Simulation summary

formula  symmetry  system  method  remark  result  measured
tetragonal LaPdIrGe2  I-4m2, #119  keeping the LaCoIrGe2 lattice  LAK  -  N(E) within ~0.2 eV of EF 0.689 states/eV per atom  -
Heusler Rh2CuSn  Fm-3m  -  HSEsol  -  N(E) within ~0.2 eV of EF 0.265 states/eV per atom; mean magnitude of the group velocity on the Fermi surface 8.139 10⁵ m/s  -
tetragonal Sr2Cd2SiGe  P4mm, #99  keeping the Sr2Mg2SiGe lattice  optPBE-vdW  -  N(E) within ~0.2 eV of EF 0.219 states/eV per atom  -
monoclinic ScMo5  C2/m, #12  under 6 GPa pressure  DFT-PBEsol  -  N(E) within ~0.2 eV of EF 0.657 states/eV per atom  -
rocksalt TaC  -  +1.6% biaxial strain in (110), no Poisson relaxation  optB86b-vdW  -  N(E) within ~0.2 eV of EF 0.328 states/eV per atom; mean magnitude of the group velocity on the Fermi surface 9.155 10⁵ m/s; Drude ħω_p (rms average over x, y and z) 7.987 eV; orientationally averaged ρλ figure of merit 7.206 10⁻¹⁶ Ω m²  unstrained TaC (Fm-3m): plasma energy = 7.9 eV (fit to optical phase data)
La2NiO2  I4/mmm  -  r2SCAN+rVV10  doubtful: the cell's symmetry or starting geometry may have kept it from a lower structure  N(E) within ~0.2 eV of EF 0.338 states/eV per atom; spin polarisation in the vicinity of the Fermi level -6.05 %; highest spin moment of any atom 0.876 μB  -
cubic ZrRh2  Fd-3m, #227  -  vdW-DF-cx  -  N(E) within ~0.2 eV of EF 1.044 states/eV per atom  -
tetragonal NbTiSi  I4/mmm, #139  -  hybrid DFT (HSE06)  -  N(E) within ~0.2 eV of EF 0.441 states/eV per atom  -
cubic TiRuNiAl  F-43m, #216  keeping the TiFeNiAl lattice  DFT (LDA)  -  N(E) within ~0.2 eV of EF 0.676 states/eV per atom; mean magnitude of the group velocity on the Fermi surface 3.519 10⁵ m/s; highest spin moment of any atom 0.000 μB  -
Ta3NbAsBi3  Cm  -  DFT (LDA)  -  N(E) within ~0.2 eV of EF 0.352 states/eV per atom  -
hexagonal ZrNi2Cu3  P6/mmm, #191  -  r2SCAN+rVV10  -  N(E) within ~0.2 eV of EF 0.528 states/eV per atom  -
moncheite (PtTe2)  -  (0001) biaxial strain, ε = -0.8%  DFT-PBEsol  doubtful: it relaxed to a cell whose proportions differ from the given one's by over 8%  N(E) within ~0.2 eV of EF 0.427 states/eV per atom; mean magnitude of the group velocity on the Fermi surface 5.852 10⁵ m/s; strain energy 1.821 meV per atom; average in-plane normal stress (+ tensile, − compressive) -1.351 GPa  -
trigonal Ti3VC2As2  P3m1, #156  -  DFT-PBEsol  -  N(E) within ~0.2 eV of EF 0.508 states/eV per atom; G_Hill 90.91 GPa; E_VRH 235.3 GPa; C11 259.8 GPa; C12 162.7 GPa; C13 137.1 GPa  -
orthorhombic Ta3NbC2N2  Pmm2, #25  -  DFT-PBEsol  -  N(E) within ~0.2 eV of EF 0.518 states/eV per atom; G_Hill 198.3 GPa; E_VRH 495.1 GPa; νH 0.248; polycrystalline P-wave velocity 6.738 km/s; polycrystalline transverse sound velocity 3.901 km/s  -
Mo2GaC MAX phase  P63/mmc  -  LDA (VWN)  -  N(E) within ~0.2 eV of EF 0.574 states/eV per atom  -
monoclinic In2BBi3  Cm, #8  -  HSE12s+SOC  -  N(E) within ~0.2 eV of EF 0.438 states/eV per atom  -
L12 Ag3In  -  [111] axis strained uniaxially by -1%  WC  -  N(E) within ~0.2 eV of EF 0.297 states/eV per atom; mean magnitude of the group velocity on the Fermi surface 12.22 10⁵ m/s  -
YGaH6  R-3m  +1% biaxial strain in the (0001) plane  hybrid DFT (HSE06)  -  N(E) within ~0.2 eV of EF 0.045 states/eV per atom; strain energy 0.903 meV per atom; average in-plane normal stress (+ tensile, − compressive) 1.700 GPa  -
SnP3  Pmm2  on the lattice of SnAs3  DFT (LDA)  -  N(E) within ~0.2 eV of EF 0.466 states/eV per atom  -
tetragonal ZrAuGe2  P4/mmm, #123  -  hybrid DFT (HSE06)  -  N(E) within ~0.2 eV of EF 0.308 states/eV per atom; C11 142.1 GPa; C12 144.8 GPa; C13 90.54 GPa; C33 188.0 GPa; C44 35.21 GPa  -
cubic ScPtCuZn  F-43m, #216  -  DFT (r2SCAN)  -  N(E) within ~0.2 eV of EF 0.469 states/eV per atom; mean magnitude of the group velocity on the Fermi surface 6.814 10⁵ m/s  -
YLuInO2  I4mm  -  DFT (r2SCAN)  -  N(E) within ~0.2 eV of EF 0.386 states/eV per atom  -
MoAl  P4/mmm  -  DFT (LDA)  -  N(E) within ~0.2 eV of EF 0.678 states/eV per atom; mean magnitude of the group velocity on the Fermi surface 6.747 10⁵ m/s  -
Mg3VRh4  R-3m  -  SCAN  -  N(E) within ~0.2 eV of EF 0.435 states/eV per atom  -